Calculated properties

[DFT (PBEsol)] CsCl-type ZnEr: V/N = 21.6 Å3/atom
[DFT (r2SCAN)] beta-WB (Cmcm), ε_[010] = +0.8%, uniaxial: V/N = 10.4 Å3/atom; vs measured: unstrained WB (I41/amd): volume 10.27 Å³/atom (diffraction)
[DFT (r2SCAN)] GaIn4As5 (I-4): V/N = 27.2 Å3/atom
[MACE-MPA-0 (machine-learned potential)] PuGe2 (P6/mmm) (remark: not the ground state): V/N = 21.4 Å3/atom; vs measured: PuGe2 (I41/amd): volume 19.36 Å³/atom (diffraction)
[SevenNet-0 (machine-learned potential)] RuYCa2O6 (C2/m) (remark: not the ground state): V/N = 13.4 Å3/atom
[PET-MAD-S 1.6 (machine-learned potential)] AuIn3Ag8 (R3m): V/N = 19.7 Å3/atom
[DFT (PBEsol)] VTiN2 (R-3m), ε_biax = -2.25% in the (0001) plane: V/N = 8.6 Å3/atom
[PBEsol+SOC] AlMo (I41/amd): V/N = 14.7 Å3/atom
[EAM (force field)] AlNiPt2Co2 (C2/m), ε_[001] = +1.5%, uniaxial: V/N = 13.0 Å3/atom
[DFT (PBEsol)] Sn2CaTe3 (P-3m1), ε_biax = +1% in the (0001) plane: V/N = 31.7 Å3/atom
[DFT (PBEsol)] Ni4Ti3Ge4 (Immm), at p = 3 GPa: V/N = 13.3 Å3/atom
[optPBE-vdW] In5AlP4Sb2 (Cm), -1% uniaxial strain along [010]: V/N = 28.8 Å3/atom
[DFT (PBEsol)] Ga4Ca2SrO9 (R32): V/N = 11.6 Å3/atom
[PET-MAD-S 1.6 (machine-learned potential)] SnCa2O4 (Pbam), ε_biax = +1.5% in the (010) plane: V/N = 13.2 Å3/atom; vs measured: unstrained SnCa2O4 (Pbam): volume 13.02 Å³/atom (diffraction)
[MACE-MPA-0 (machine-learned potential)] NiCo4Pd3 (Pm): V/N = 12.8 Å3/atom
[MACE-MPA-0 (machine-learned potential)] Cd3BeTeSe3 (R3m): V/N = 27.8 Å3/atom
[r²SCAN+SOC] ZrRhGa (Pnma): V/N = 17.0 Å3/atom
[HSE12s] PtPd2CoTe6 (R-3), at p = 1.5 GPa: V/N = 22.4 Å3/atom
[PET-OMat-S (machine-learned potential)] Nb2Ta6Sc (P-3m1), ε_[11-20] = -2%, uniaxial: V/N = 18.7 Å3/atom
[PET-OMat-S (machine-learned potential)] Zn3NiGd2 (Pmm2): V/N = 20.0 Å3/atom
[WC] Pd (Fm-3m): V/N = 14.7 Å3/atom; vs measured: volume 14.75 Å³/atom (diffraction)
[DFT (r2SCAN)] Ag3ScAs2O8 (C2/m): V/N = 13.4 Å3/atom
[hybrid DFT (HSE06)] Zn2Au2Sr (P4/nmm): V/N = 21.9 Å3/atom
[r²SCAN+D3(BJ)] PbGaAlBr6 (R3): V/N = 33.5 Å3/atom